Simulation summary

C₃H₅Br₅NNb (Pna2₁, no. 33); r2SCAN+D3(BJ); E_form -0.6 eV per atom
Ni₂FeTe₄ (C2/m, no. 12); rMS-RPBEl; magnetic moment per atom 0.1 μ_B/atom
Hg₂MgS₃ (Cm, no. 8), ordered variant in Cm; r2SCAN+D4; energy relative to the Cc ordering 2.248 meV/atom
Zn₃PbSeTe₃ (Amm2, no. 38); PET-OMat-S (machine-learned potential); lowest optical phonon frequency at Γ (imaginary shown as negative) -60.37 cm⁻¹
Cr₃MoNbC₂ (Cm, no. 8); HSE (remark: doubtful: the average over energy may be far from the value at the Fermi level itself, and can even change the other way); DOS near EF (about ±0.2 eV) 0.392 states/eV per atom
MoO₂ (Pa-3, no. 205); HSEsol; magnetic moment per atom 0.7 μ_B/atom
AuLaCaSSe₂ (Cmcm, no. 63), at p = 6 GPa; r²SCAN; hole eff. mass (directional harmonic avg.) 0.788 m0
Pt₃V (I4/mmm, no. 139), at the lattice parameters of VAg₃; DFT-LDA; DOS near EF (about ±0.2 eV) 1.045 states/eV per atom; Fermi velocity averaged over the Fermi surface 2.664 10⁵ m/s; spin polarization near the Fermi level 24.13 %; largest on-site spin moment 0.430 Bohr magnetons; MAE per atom (> 0 for easy axis) 0.022 meV/atom; magnetocrystalline anisotropy energy per unit volume (positive values favor an easy axis) 0.225 MJ/m³; vs experimental value: unstrained Pt3V (phase not stated): ordered moment 1 μB (for V, 1.7 K, atomically ordered)
Pt₃MnO₆ (Cmmm, no. 65); SOGGA (remark: not the ground state); magnetic moment per atom 0.5 μ_B/atom
MnBAsO (Pmc2₁, no. 26); GGA-PBEsol; maximum first-shell bond length around boron 1.388 angstrom
Fe₃Ta₂Zr (P4/mmm, no. 123), nonmagnetic calculation; DFT-LDA (remark: doubtful: it includes the strain energy of another functional's geometry); energy relative to the ferromagnetically initialized state -33.14 meV per Fe atom
Ti₂AgLi₃Cs₄Te₈ (C2, no. 5); GGA-PBEsol; hole eff. mass (directional harmonic avg.) 0.721 m0
BiTe (Fm-3m, no. 225), -1.5% isotropic strain within the (001) plane; OFR2; volume per atom 32 A^3/atom; vs experimental value: unstrained BiTe (Fm-3m): volume 33.85 Å³/atom (diffraction)
Pb₃GeS₂SeTe (I4mm, no. 107); r²SCAN; volume per atom 29 A^3/atom
Mo₂V (P-3m1, no. 164); r²SCAN; DOS near EF (about ±0.2 eV) 0.541 states/eV per atom; Fermi velocity averaged over the Fermi surface 6.361 10⁵ m/s; total-energy difference E − E_I4/mmm 13.55 meV/atom
Zn₃CdO₄ (R-3m, no. 166), +1% isotropic strain within the (0001) plane; GGA-PBEsol; volume per atom 11 A^3/atom
CaAgS2 (P4/mmm); GGA-PBEsol; E_form -1.0 eV per atom
LiBa4Bi3O12 (Im-3m); HSE (remark: doubtful: two programs disagree under PBEsol); calculated band-gap energy 2.1 eV
In₂CuCe (Cmcm, no. 63); SevenNet-l3i5 (machine-learned potential) (remark: doubtful: it relaxed to a cell whose proportions differ from the given one's by over 8%); E_form -0.3 eV per atom
Ag2CaGeS2Se2 (Fmm2); HSE; calculated Eg^dir 2.154 eV
Co₄W₂Nb (I4mm, no. 107), at the lattice parameters of NbW₂Mo₄; DFT-LDA; DOS near EF (about ±0.2 eV) 2.142 states/eV per atom; spin polarization near the Fermi level -40.51 %; largest on-site spin moment 1.842 Bohr magnetons
bromoform (CHBr₃) (P6₃, no. 173), at p = 8 GPa; HSE06+D3; volume change -33.64 %
VMn₃Ag₃Te₈ (R-3m, no. 166); r²SCAN; calculated band-gap energy 0.0 eV
bixbyite In₂O₃ (Ia-3, no. 206), -1.5% isotropic strain within the (111) plane; SevenNet-l3i5 (machine-learned potential); volume per atom 13 A^3/atom; vs experimental value: unstrained In2O3 (Ia-3): volume 12.94 Å³/atom (diffraction)